DFT results

According to vdW-DF3-opt2, trigonal Sr3As2 (P-3m1, #164) has an atomic volume of 32.1 Å³/atom.

At the SevenNet-0 (machine-learned potential) level, monoclinic CuAg2C3N3S3 (Cm, #8) shows an atomic volume of 21.3 Å³/atom.

According to MS-PBEl, zinc-blende BeS (F-43m, #216) (-3% biaxial strain in the (001) plane) has an atomic volume of 14.0 Å³/atom.

According to HSE06, tetragonal AuAgSn (P4/nmm, #129) has an atomic volume of 20.4 Å³/atom.

At the PET-MAD-S 1.6 (machine-learned potential) level, orthorhombic Mg3CdTe2S2 (Cmm2, #35) shows an atomic volume of 28.3 Å³/atom.

At the HSE06+D3(BJ) level, triclinic V2O5 (P-1, #2) shows an atomic volume of 12.8 Å³/atom. Experimentally, V2O5 (Pmmn) has a volume of 12.91 Å³/atom (diffraction).

At the r2SCAN level, Mg2GaSi (Amm2) shows an atomic volume of 19.2 Å³/atom.

At the MS0 level, Na2InGaTe4 (I-4) (at 8 GPa) shows an atomic volume of 27.1 Å³/atom.

According to r2SCAN+SOC, triclinic MgGaAlSeS2Te (P1, #1) (-0.8% biaxial strain in the (001) plane) has an atomic volume of 25.4 Å³/atom.

At the r2SCAN+D3(BJ) level, trigonal Hf3SSe2Te3 (P3m1, #156) (-1.5% biaxial strain in the (0001) plane) shows an atomic volume of 26.8 Å³/atom.

According to PET-MAD-S 1.6+D3(BJ) (machine-learned potential), orthorhombic In2GaAl2Sb5 (Imm2, #44) has an atomic volume of 31.0 Å³/atom.

At the r2SCAN+D3(BJ)+SOC level, monoclinic Li2YBiTe4 (P2/m, #10) shows an atomic volume of 28.7 Å³/atom.

At the HISS level, rhombohedral Mg2Pb2SnS5 (R3m, #160) shows an atomic volume of 22.4 Å³/atom.

At the vdW-DF-C09 level, cubic Cs2NaZnF6 (Fm-3m, #225) shows an atomic volume of 16.3 Å³/atom.

At the r2SCAN+rVV10 level, CaTi2O4-type MgAl2O4 shows an atomic volume of 8.5 Å³/atom. In the lab, MgAl2O4 (Fd-3m) shows a volume of 9.87 Å³/atom (diffraction).

According to HSE06, K4Ca2Cd2Bi3Sb (Fmm2) has an atomic volume of 36.4 Å³/atom.

At the rVV10 level, rhombohedral BSe (R-3m, #166) shows an atomic volume of 16.7 Å³/atom.

According to LDA, orthorhombic BeHF (I212121, #24) (remark: doubtful: it relaxed to a cell whose proportions differ from the given one's by over 8%) has an atomic volume of 9.4 Å³/atom.

According to r2SCAN, TiCo2Pt (P4/mmm) (-0.75% biaxial strain in the (001) plane) (remark: doubtful) has an atomic volume of 12.8 Å³/atom.

According to r2SCAN, orthorhombic LiTlBr2 (Cmcm, #63) has an atomic volume of 30.0 Å³/atom.

According to LAK, GaAl3N3P (Amm2) (at 5 GPa) has an atomic volume of 12.6 Å³/atom.

At the HISS level, orthorhombic Cs2Pd3Se4 (Fmmm, #69) shows an atomic volume of 29.8 Å³/atom.

At the r2SCAN level, tetragonal NaLiAl2Te4 (I-4, #82) shows an atomic volume of 32.4 Å³/atom.

At the r2SCAN+rVV10 level, Sn3As2P (C2/m) shows an atomic volume of 27.2 Å³/atom.

According to PBEsol, monoclinic Cs3Rb5S4 (Pm, #6) has an atomic volume of 36.2 Å³/atom.

At the PBEsol level, MgAu2Se4 (I41/a) shows an atomic volume of 21.7 Å³/atom.

At the HSEsol level, tetragonal CsRb3Te2 (P-4m2, #115) shows an atomic volume of 51.9 Å³/atom.

According to PET-MAD-S 1.6 (machine-learned potential), monoclinic Zr2P2O (C2/m, #12) has an atomic volume of 18.9 Å³/atom.

According to PET-OMat-S (machine-learned potential), monoclinic ZnCd3SeS2Te (Cm, #8) has an atomic volume of 27.9 Å³/atom.

According to PBEsol, tetragonal SrSeO4 (I41/a, #88) (-2.25% biaxial strain in the (001) plane) has an atomic volume of 13.4 Å³/atom. Measurements on unstrained SrSeO4 (P21/c) find a volume of 14.52 Å³/atom (diffraction).

At the r2SCAN level, Sr2CdBi2 (Cmc21) shows an atomic volume of 35.8 Å³/atom.

At the MACE-MPA-0 (machine-learned potential) level, tetragonal Mg2Sc2Ni (I4/mmm, #139) (+1% biaxial strain in the (001) plane) shows an atomic volume of 20.6 Å³/atom.